First-principles data

We ran r2SCAN on trigonal Ir2AlGe2 (P-3m1, no. 164) and found that its mean energy of a set of vacancies is 1.11 eV.
When orthorhombic LiSc6Ir5 (Immm, no. 71) is calculated with r2SCAN (remark: with most of the surface rearranged), the elongation of the equilibrium shape is 1.01, the flatness of the equilibrium shape is 1.04, the share of the equilibrium shape on its main form of face is 26 %, the mean surface energy of the equilibrium shape is 1.799 J/m², the formation energy of a 5 nm particle is -0.755 eV per atom and the sphericity of the equilibrium shape is 0.97.
When orthorhombic BiBr2F (Immm, no. 71) is calculated with r2SCAN+rVV10, the shear modulus is 14 GPa and the Young's modulus is 34 GPa.
We ran HSE06+TS (on r2SCAN+rVV10's structures) on orthorhombic ZnMoTeO6 (P21212, no. 18) (scheme: MBD-FI, parts: layers) and found that its exfoliation energy in HSE06+TS is 31.3 meV/Å².
We ran r2SCAN on monoclinic SrWN3 (C2/c, no. 15) and found that its energy of formation is -0.63 eV/atom.
When chalcopyrite ZnGeAs2 (I-42d) (elements: As and Ge) is calculated with HSE06, the energy of the cheapest swap of As and Ge is 1.37 eV.
We ran HSE06 with spin-orbit coupling where it matters, over all directions on YBi15O24 (Pm) and found that its mean electron mass is 0.38 m_e.
We ran r2SCAN+rVV10 on orthorhombic ZrOsH3 (Cmcm, no. 63) and found that its bulk modulus is 170 GPa.
We ran HSEsol on Mg8Cd7ZnTe4Se12 (P1) and found that its volume is 28.0 Å³/atom.
When cubic Ca6PbO8 (Fm-3m, no. 225) is calculated with HSE06, the net moment is 0.00 μB/atom.
When the (001) surface of TiNbB2 (Amm2) is calculated with r2SCAN+rVV10, the surface energy is 3.01 J/m2.
We ran HSE06 on Al15VW8O48 (P312) and found that its calculated band gap is 2.50 eV.
When hexagonal Zr6FeSn2 (P-62m, no. 189) is calculated with r2SCAN, for its lowest face, the surface energy is 1.57 J/m² and the work function is 3.89 eV.
We ran G₀W₀@r2SCAN on monoclinic Zr2ON2 (C2/m, no. 12) (start: r²SCAN) and found that its least direct gap by G0W0 from r2SCAN is 3.19 eV and its excess of the least direct gap over the band gap by G0W0 from r2SCAN is 0.28 eV.
When tetragonal CuHg2GaSe4 (I-42m, no. 121) is calculated with HSE06, the calculated least direct gap is 0.45 eV and the calculated band gap with spin-orbit coupling is 0.35 eV.
When trigonal Mg2Al2S5 (P-3m1, no. 164) is calculated with r2SCAN+rVV10, the elongation of the equilibrium shape is 1, the flatness of the equilibrium shape is 5.09, the share of the equilibrium shape on its main form of face is 74 %, the mean surface energy of the equilibrium shape is 0.28 J/m², the formation energy of a 5 nm particle is -1.386 eV per atom and the sphericity of the equilibrium shape is 0.60.
When the (11-21) surface of C40 NbSi2 (P6222) is calculated with r2SCAN, the surface energy is 2.04 J/m2.
We ran r2SCAN on tetragonal Ni2AuAl (P4/mmm, no. 123) and found that its shear modulus is 47 GPa and its Young's modulus is 129 GPa.
When Sc4InN3 (P63/mmc) is calculated with r2SCAN, the energy of formation is -1.78 eV/atom.
When Rb3Y(BO3)2 (P-3m1) is calculated with an optimally tuned hybrid (PBE-based), the tuned share of exact exchange at short range is 31.9 % and the spread of the Wannier function that it's tuned on is 2.11 Å².
When hydrogen at an interstitial site in tetragonal BaZnBiAs (I4/mmm, no. 139) is calculated with r2SCAN+rVV10, the binding energy of one added H atom is -0.68 eV, the volume that one added H atom takes up is 5.0 Å³ and the change of the cell's net moment with one H atom added is 0.00 μB.
We ran r2SCAN on orthorhombic Mn5Ir (Cmmm, no. 65) and found that its energy of formation is -0.23 eV/atom.
When Zr (P63/mmc) is measured, the bulk modulus is 91 GPa (hexagonal). When α-zirconium is calculated with PBEsol, the bulk modulus is 99 GPa.
We ran r2SCAN on tetragonal RbPt4Ge4 (I4/m, no. 87) and found that its calculated band gap is 0.00 eV.
Experimentally, ZnMoO4 (P-1) has an optical gap of 3.96 eV (roughly, as the cut-off of a 2 mm thickness, at an unstated temperature, by optical transmission, on a single crystal). When ZnMoO4 (P-1) is calculated with DD-RSH-CAM with spin-orbit coupling, the calculated band gap is 7.06 eV.
We ran PBE0 on cubic ZnTi8Sn7F48 (Fm-3m, no. 225) and found that its net moment is 0.00 μB/atom.
We ran r2SCAN on orthorhombic lanthanum dysprosium oxide (Pnma, no. 62) and found that its volume is 15.3 Å³/atom.
We ran G₀W₀@r2SCAN on tetragonal KMgAs (P4/nmm, no. 129) and found that its calculated band gap by G0W0 is 2.53 eV.
When Ag2CdGeTe3Se (P1) is calculated with a fit to the RPA's screening (on r2SCAN's bands), the inverse range of the screening is 1.16 Å⁻¹.
When hexagonal MoNiP2 (P63/mmc, no. 194) is calculated with r2SCAN, the volume is 13.4 Å³/atom.
We ran r2SCAN+rVV10 on rhombohedral dibarium nitride (R-3m, no. 166) (face: (1 0 4)) and found that its surface energy of the lowest termination of (104) is 0.33 J/m² and its work function of the lowest termination of (104) is 2.16 eV.
We ran r2SCAN on orthorhombic Sc3AsS (Pnma, no. 62) and found that its energy of formation is -1.48 eV/atom.